Computed values

compound & space group & case & theory & remark & result & experimental value \\
\hline
In3Ga2Sb5 & P4/mmm & - & PBEsol & - & cell volume per atom 24.7 A^3/atom & - \\
Co6N & P-31m & spins ferromagnetic & LDA & - & density of states within about 0.2 eV of the Fermi energy 1.196 states/eV per atom; spin polarization P close to the Fermi level -49.49 %; maximum spin magnetic moment on a single atom 1.309 μ_B & - \\
Ag4TeSe2 & P1, no. 1 & - & r2SCAN & doubtful: it includes the strain energy of another functional's geometry & formation energy -0.05 eV per atom & - \\
Cr2Ir & Fd-3m & - & PBEsol & - & density of states within about 0.2 eV of the Fermi energy 0.763 states/eV per atom & - \\
RbF5 & I41/amd, no. 141 & - & PET-MAD-S 1.6 (machine-learned potential) & doubtful: it relaxed to a cell whose proportions differ from the given one's by over 8% & formation energy -0.97 eV per atom & - \\
Ca2CdPBi & Cmc21, no. 36 & - & SCAN+rVV10 & - & calculated minimum direct band gap 0.380 eV & - \\
HfTiC & P4/nmm & - & PBEsol & - & density of states within about 0.2 eV of the Fermi energy 0.557 states/eV per atom & - \\
Ta5Pd & C2/m & - & PET-OMAD-S (machine-learned potential) & - & formation energy -0.09 eV per atom & - \\
Ag2TcFCl5 & I4mm, no. 107 & in the K2TcFCl5 lattice & WC & - & density of states within about 0.2 eV of the Fermi energy 1.065 states/eV per atom & - \\
RbBiCl6 & R-3m, no. 166 & in the CsBiCl6 lattice & HSE06 & - & calculated minimum direct band gap 1.986 eV & - \\
Mg2Hg3ZnS6 & P3m1, no. 156 & at a pressure of 1 GPa & AM05 & - & electron band mass 0.11 m_0 & - \\
Fe7Co2 & P-3m1, no. 164 & biaxially strained by +1.5% in the (0001) plane & r2SCAN & - & magnetization M 2.44 μB/atom & - \\
C10H4Cl2N2S & P-1, no. 2 & at a pressure of 3 GPa & HSE06+D3 & - & unit-cell edge length a 6.395 Å; b 8.316 Å; lattice parameter c 9.072 Å; ρ_calc 2.013 g cm⁻³; mean NN distance 1.278 Å; min. H–1NN distance 1.080 Å & C10H4Cl2N2S (P-1): a = 6.888, b = 8.696, c = 9.612 Å (single crystal, 299 K, single-crystal diffraction, on the paper's own axes) \\
Au5Al2 & I4/mmm & at 2.5 GPa & r2SCAN & - & cell volume per atom 16.3 A^3/atom & - \\
MgFeRh4Al2 & P4/mmm, no. 123 & - & N12 & - & magnetization M 0.54 μB/atom & - \\
Nb6AlGa & Amm2 & - & SevenNet-0 (machine-learned potential) & - & incompressibility 161 GPa & - \\
In2YAl2N5 & I-4m2, no. 119 & - & PET-OMAD-S (machine-learned potential) & - & lowest q = 0 optical phonon frequency ν_opt (minus sign if imaginary) 71.47 1/cm & - \\
VNbWRu3 & P4mm & - & MACE-MPA-0 (machine-learned potential) & - & formation energy -0.14 eV per atom & - \\
Ga5Al3Se5S3 & P3m1 & at 6 GPa & r2SCAN+D3(BJ) & - & unit-cell edge length a 3.583 Å; lattice parameter c 29.84 Å; ρ_calc 4.608 g cm⁻³; mean NN distance 2.356 Å; min. Al–1NN distance 2.291 Å; maximum distance from Al to its first-shell neighbors 2.515 Å & - \\
SiSSe & P21/c & -2% uniaxial strain along [001] & LC-ωPBE & - & calculated bandgap 8.80 eV & - \\
ordered Rb2Zr0.5Ti0.5Sb2 & I222, no. 23 & - & PET-OMat-S (machine-learned potential) & - & polycrystalline shear modulus in the Voigt-Reuss-Hill approximation 5.84 GPa; VRH Young's modulus 15.57 GPa; polycrystalline Poisson's ratio ν (Hill average) 0.333; polycrystalline longitudinal elastic wave velocity v_l 2.503 km/s; isotropic aggregate V_S 1.253 km/s; Debye temperature from elastic wave velocities 119.3 K & - \\
H4GeNBr3 & R3, no. 146 & - & rev-vdW-DF2 & doubtful: it relaxed to a cell whose proportions differ from the given one's by over 8% & cell volume per atom 19.1 A^3/atom & - \\
Yb2NiPdSb2 & P-4m2, no. 115 & - & SevenNet-l3i5 (machine-learned potential) & - & formation energy -0.77 eV per atom & - \\
FrKGaAgCl6 & F-43m & on the lattice of FrKScAgCl6 & TM & - & optical transition energy (median) 8.331 eV & - \\
Zn2SiO4 (zinc silicate) & I4/mmm, no. 139 & - & TM & - & reciprocal of the direction-averaged inverse hole effective mass 1.394 m_0 & - \\
NiAg5In4 & C2/m & +2.4% biaxial strain in the (001) plane & HSE06 & - & cell volume per atom 21.4 A^3/atom & - \\
UGe2 (uranium digermanide) & Cmmm, no. 65 & biaxially strained by +4.5% in the (100) plane & r2SCAN & - & magnetization M 0.76 μB/atom & unstrained UGe2 (Cmmm): saturation moment per atom 0.48 μB (magnetic measurement) \\
CoGa2O6 & Pnnm & spins ferromagnetic & BEEF-vdW & doubtful: it includes the strain energy of another functional's geometry & formation energy -1.11 eV per atom & - \\
Tl2GeSe3 & P-1, no. 2 & biaxially strained by +1.5% in the (001) plane & HSE06 & doubtful & electron band mass 0.58 m_0 & - \\
Mo2NiCo & P4/mmm & - & PBEsol & doubtful; without LO-TO splitting & ω_max(Γ) 250 1/cm & - \\
Ti2Cu3 & I4/mmm, no. 139 & - & r2SCAN & - & density of states within about 0.2 eV of the Fermi energy 0.537 states/eV per atom; spin polarization P close to the Fermi level -18.57 %; maximum spin magnetic moment on a single atom 0.518 μ_B & - \\
Ag3TiF7 & R3m, no. 160 & - & LDA & - & cell volume per atom 12.4 A^3/atom & - \\